r2SCAN gives Y2Rh12Si7 in P-3, trigonal a crystallographic density Dx of 8.62 g/cm³, a decomposition energy ΔEd (compound minus competing phases) of -32 meV atom⁻¹, an energy of cohesion of 6.07 eV/atom and a Fermi-level density of states of 0.29 per eV per atom.
r2SCAN predicts that TaTe4 in P4/mcc, tetragonal has a V/N of 30.3 A^3/atom. When TaTe4 (P4cc) is measured, the volume is 28.89 Å³/atom (diffraction).
r2SCAN predicts that Fe5Ni in Cmmm, orthorhombic has an elastic shear modulus of 90 GPa and a modulus of elasticity of 232 GPa.
RPA on RPBE's orbitals, for r2SCAN+rVV10's lowest face predicts that rock-salt TiN in Fm-3m has a surface formation energy calculated within the random-phase approximation (RPA) of 1.73 J m⁻².
the study of a defect (r2SCAN, against HSE06's band edges) gives a substitutional titanium impurity at the yttrium site in Y3BiO6 in R-3, rhombohedral an energy of formation of the defect with the Fermi energy at the gap centre, in the growth limit that favours it of 1.92 eV.
r2SCAN predicts that TiNb3 in P4/mmm has an elastic shear modulus of 33 GPa and a modulus of elasticity of 93 GPa. In experiments on Ti0.25Nb0.75 (alloy, Im-3m), the Young's modulus is 104 GPa (298 K, dynamic impact).
r2SCAN gives the (301) facet of Ta8Rh in I4/mmm, tetragonal a surface energy σ of 2.66 J m⁻².
r2SCAN+rVV10 gives Hg5TeS4 in P3m1 (remark: with most of the surface rearranged) a flatness of the crystal's equilibrium form of 1 and a weighted surface energy of the Wulff shape of 0.28 J m⁻².
r2SCAN gives the (11-1) facet of Mg2NiNb2O8 in C2/c, monoclinic a surface energy σ of 1.24 J m⁻².
HSE06 gives CdTeO4 in P2/c, monoclinic a calculated band gap of 2.46 eV.
r2SCAN, against HSE06's band edges predicts that a substitutional chromium impurity at the gallium site in ZnGaPS in R3m, rhombohedral has a donor level below the CBM of 2.12 eV, an acceptor charge transition level referenced to the VBM of 1.66 eV and a min(ET − EV, EC − ET) for the deepest defect level of 1.12 eV.
r2SCAN, against HSE06's band edges predicts that interstitial Li in Bi3NbO7 in C2221 has a donor level below the CBM of 0.14 eV and a min(ET − EV, EC − ET) for the deepest defect level of 0.14 eV.
r2SCAN gives the (321) surface of Nb5Si3 in I4/mcm a WF of 4.11 eV.
r2SCAN+rVV10 gives Li4Hf3S8 in R-3m, rhombohedral an electron density-of-states effective mass of 1.38 m0, a valence-band DOS effective mass of 1.86 m0, a minimum CB to CB+1 separation ΔE_min around the CBM of 0.00 eV, a lightest principal electron mass of 0.54 m0, a m*e along the heaviest axis of 1.59 m0 and an abs(Ec↑ − Ec↓) of 0.00 eV.
r2SCAN predicts that Sc2NiGe in P21/m, monoclinic has a bulk modulus K of 101 GPa.
r2SCAN+U gives Sr7Cu8RhO16 in I4/mmm, tetragonal (remark: the magnetic order is undecided) a maximum local moment m_max of 2.21 μ_B and a Js of 0.08 T.